First-principles data

## CuInTe2 [I-42d]
HSE06+D3 results
calculated minimum direct energy gap: 1.21 eV
calculated SOC-corrected band gap: 0.96 eV
calculated density: 6.21 g/cc
ΔE vs. competing phases: -36 meV atom⁻¹
experiment: band gap = 0.95 eV, band gap = 1.0 eV, density = 6.1 g/cm³ (chalcopyrite)

## MnZn5 [P-62m]
r²SCAN results
remark: the magnetic order is undecided
total magnetic moment per atom: 0.64 μB per atom

## HoRh4Si2 [Pnma], (2 1 0) slab
r²SCAN results
electron work function: 3.70 eV

## InAl7N8 [Cm]
HSE results
calculated electronic band gap: 4.56 eV

## Ho3Zr2Sb3 [P6_3/mcm]
r2SCAN+rVV10 results
calculated density: 8.82 g/cc
ΔE vs. competing phases: 8 meV atom⁻¹
total density of states (TDOS) at EF: 0.50 per eV per atom

## Ta2V2C3 [C2/m]
revTPSS results
average volume per atom: 11.2 Å³/atom

## Sc3Fe8Al [R3m]
r²SCAN results
compression modulus: 117 GPa

## Hf3Nb2Ga3 [P6_3/mcm]
r²SCAN results
total magnetic moment per atom: 0.00 μB per atom

## La2SF4 [R-3m]
HSE results
total magnetic moment per atom: 0.00 μB per atom

## Bi3SbTe6 [R-3m], interstitial Fe
the study of a defect (r2SCAN+rVV10, against HSE06's band edges) results
mid-gap defect formation energy in the most favourable chemical-potential limit: 1.18 eV
interstitial E_f at EF = Eg/2 (elemental chemical potential): 1.18 eV

## Mn2AlCr3Se8 [R-3m]
r2SCAN+rVV10 results
calculated density: 5.12 g/cc
ΔE vs. competing phases: 3 meV atom⁻¹
atomization energy per atom: 4.02 eV/atom

## Fe3AlSi2 [P4/mmm], (1 0 2) slab, spin-restricted
GGA-PBEsol results
electron work function: 4.60 eV